Calculated properties

Fe2K2RbO4 in Fdd2 was studied in PBE+U, where its mean atomic volume equals 17 Å³/atom.
TiZr2Pb3O9 in Pm (under biaxial strain of -1% in the (001) plane) was studied in SevenNet-0+D3(BJ) (machine-learned potential), where its mean atomic volume equals 14 Å³/atom.
In in P63/mmc was studied in LDA, where its mean atomic volume equals 25 Å³/atom. In the lab, In (I4/mmm) shows a volume of 26.14 Å³/atom (diffraction).
Ta2O5 in Cmmm was studied in PET-MAD-S 1.6 (machine-learned potential), where its mean atomic volume equals 14 Å³/atom. As measured, Ta2O5 (Pmmm) has a volume of 12.73 Å³/atom (diffraction).
Hf2CN in R-3m (under biaxial strain of +2% in the (11-20) plane) was studied in GGA-PBE, where its mean atomic volume equals 12 Å³/atom.
PbAs2O6 in P-31m was studied in GGA-PBEsol, where its mean atomic volume equals 13 Å³/atom.
Within GGA-PBEsol, CsKH6SnO6 in R3 is found to have a mean atomic volume of 11 Å³/atom.
Within CHGNet 0.3.0 (machine-learned potential), RbGeI3 in Pm-3m is found to have a mean atomic volume of 43 Å³/atom. Measurements on RbGeI3 (Pm-3m) find a volume of 43.07 Å³/atom (diffraction).
Ti7HfN8 in P2/m was studied in GGA-PBEsol, where its mean atomic volume equals 10 Å³/atom.
Within GGA-PBEsol, Hf4N3 in I4/mmm (+1.5% uniaxial strain along [001]) is found to have a mean atomic volume of 13 Å³/atom.
NiPd in P-3m1 (-0.75% uniaxial strain along [1-100]) was studied in MEAM (force field), where its mean atomic volume equals 13 Å³/atom.
Cu2Cd3Sn3O8 in P4mm was studied in PBE+D3(BJ), where its mean atomic volume equals 14 Å³/atom.
wurtzite BeO in P63mc (-0.8% uniaxial strain along [0001]) was studied in Tersoff (force field), where its mean atomic volume equals 7 Å³/atom. In the lab, unstrained BeO (P63mc) shows a volume of 6.90 Å³/atom (diffraction).
Within GGA-PBE, GeSiC2 in R3m is found to have a mean atomic volume of 11 Å³/atom.
MnAuC2O6 in R-3 was studied in GGA-PBE, where its mean atomic volume equals 11 Å³/atom.
Within r2SCAN+rVV10, Al3Te2S in I4/mmm (P = 3 GPa) is found to have a mean atomic volume of 21 Å³/atom.
Sn2Cu3Ag3 in Pm (under biaxial strain of +2.4% in the (001) plane) was studied in GGA-PBEsol, where its mean atomic volume equals 16 Å³/atom.
Within GGA-PBEsol, Pb4C3Ge in P-4m2 (under biaxial strain of -1.5% in the (001) plane) is found to have a mean atomic volume of 21 Å³/atom.
AgBiAsI in Pmc21 was studied in GGA-PBE, where its mean atomic volume equals 33 Å³/atom.
Within GFN1-xTB (tight binding), AlB3N4 in Imm2 (remark: doubtful: it relaxed to a cell whose proportions differ from the given one's by over 8%) is found to have a mean atomic volume of 12 Å³/atom.
Within PET-OMat-S (machine-learned potential), Fe8TaHf3 in P3m1 is found to have a mean atomic volume of 14 Å³/atom.
Within LDA, Al2PAs in P-4m2 is found to have a mean atomic volume of 21 Å³/atom.
Within GGA-PBEsol, AlScLa2O6 in R-3 is found to have a mean atomic volume of 12 Å³/atom.
MgCdAsCl in P-6m2 was studied in PW91, where its mean atomic volume equals 27 Å³/atom.
CrFe3Si4 in R3 was studied in GGA-PBEsol, where its mean atomic volume equals 11 Å³/atom.
ZrSe2 in P42/nmc (at 2 GPa) was studied in GGA-PBE, where its mean atomic volume equals 24 Å³/atom.
Within r²SCAN, MnKAs in P4/nmm is found to have a mean atomic volume of 25 Å³/atom.
Within GGA-PBE, AlGa2Sc3N6 in Cm (P = 16 GPa) is found to have a mean atomic volume of 11 Å³/atom.
Within GGA-PBEsol, Co2RuV3Si3 in Imm2 is found to have a mean atomic volume of 14 Å³/atom.
Within r²SCAN, KSb2 in C2/m is found to have a mean atomic volume of 39 Å³/atom.
Within GGA-PBE, Co12Dy2P7 in P-6 is found to have a mean atomic volume of 12 Å³/atom.
Zr3GeO8 in I-42m (under biaxial strain of -0.8% in the (001) plane) was studied in LDA, where its mean atomic volume equals 10 Å³/atom. In the lab, unstrained Zr3GeO8 (I-42m) shows a volume of 10.91 Å³/atom (diffraction).